With LDA, we obtain for orthorhombic CdSnAs2 (cadmium tin diarsenide) (space group Pmn21, #31) a D(E) averaged from about 0.4 eV below to about 0.4 eV above EF of 0.118 states/eV per atom.

With PBEsol+DMFT, we obtain for Na2PdBr6 (space group R-3) a maximum long-time d-shell magnetic moment in the paramagnetic phase of 0.031 Bohr magnetons and a highest instantaneous on-site magnetic moment of the d electrons of 1.003 Bohr magnetons.

Calculations on orthorhombic Al4GaNP4 (space group Imm2, #44) (-1% strain applied along the [001] axis) with GFN1-xTB (tight binding) yield an energy difference ΔE with respect to the unstrained lattice of 0.389 meV/atom and a uniaxial stress (tension positive) of -0.633 GPa.

Calculations on tetragonal Pd8Mn (space group I4/mmm, #139) (spins antiparallel between neighbouring (001) planes) with r2SCAN yield a D(E) averaged from about 0.4 eV below to about 0.4 eV above EF of 1.096 states/eV per atom and a maximum atom-resolved spin moment of 4.124 Bohr magnetons.

Calculations on triclinic C20H10N4O2 (space group P-1, #2) with r2SCAN+rVV10 yield a mean atomic volume of 9.7 Å^3/atom. In experiments on it, the volume is 10.30 Å³/atom (296 K, diffraction).

Calculations on CuClI (space group P-1) (+0.75% uniaxial strain along [100]) with PBEsol+D3(BJ) yield a D(E) averaged from about 0.2 eV below to about 0.2 eV above EF of 0.593 states/eV per atom.

Calculations on tetragonal Sc5Ag4In (space group P4/mmm, #123) with HSE06 yield a computed band gap of 0.00 eV.

With WC, we obtain for tetragonal Mn2HgGa (space group P4/mmm, #123) (constrained to the Mn2ZnGa lattice) a D(E) averaged from about 0.2 eV below to about 0.2 eV above EF of 0.430 states/eV per atom, a mean Fermi speed of 3.654 10⁵ m/s, a near-EF spin polarization of -33.47 % and a maximum atom-resolved spin moment of 2.465 Bohr magnetons.

Calculations on tetragonal FePd2Au (space group P4/mmm, #123) (120° spiral magnetic order) with PBEsol yield a D(E) averaged from about 0.4 eV below to about 0.4 eV above EF of 0.848 states/eV per atom, a maximum atom-resolved spin moment of 3.021 Bohr magnetons and a total energy with respect to the ferromagnetically initialised state of 94.43 meV per Fe atom.

With SCAN, we obtain for Co2NiAl (space group Fm-3m) a net magnetic moment μ of 0.75 μB per atom.

With BLYP, we obtain for NbW4Mo5 (space group P4/mmm) a mean atomic volume of 16.8 Å^3/atom.

Calculations on Mg5SnSTeSe4 (space group Cm) with MACE-MPA-0 (machine-learned potential) yield a mean atomic volume of 22.9 Å^3/atom.

Calculations on monoclinic Ni3PdPt4Ga4 (space group Cm, #8) with r2SCAN yield a formation enthalpy of -0.42 eV per atom.

Calculations on hexagonal Co4Cu3Pd (space group P-6m2, #187) with LDA (remark: doubtful: it includes the strain energy of another functional's geometry) yield a formation enthalpy of 0.16 eV per atom.

Calculations on orthorhombic AgAu5In2 (space group Pmm2, #25) with MACE-MPA-0 (machine-learned potential) yield a mean atomic volume of 19.0 Å^3/atom.

Calculations on tetragonal Ni2InBi (space group P4mm, #99) with PET-OMat-S (machine-learned potential) yield a min. optical phonon freq. at Γ (imag. as negative) of 47.61 cm⁻¹.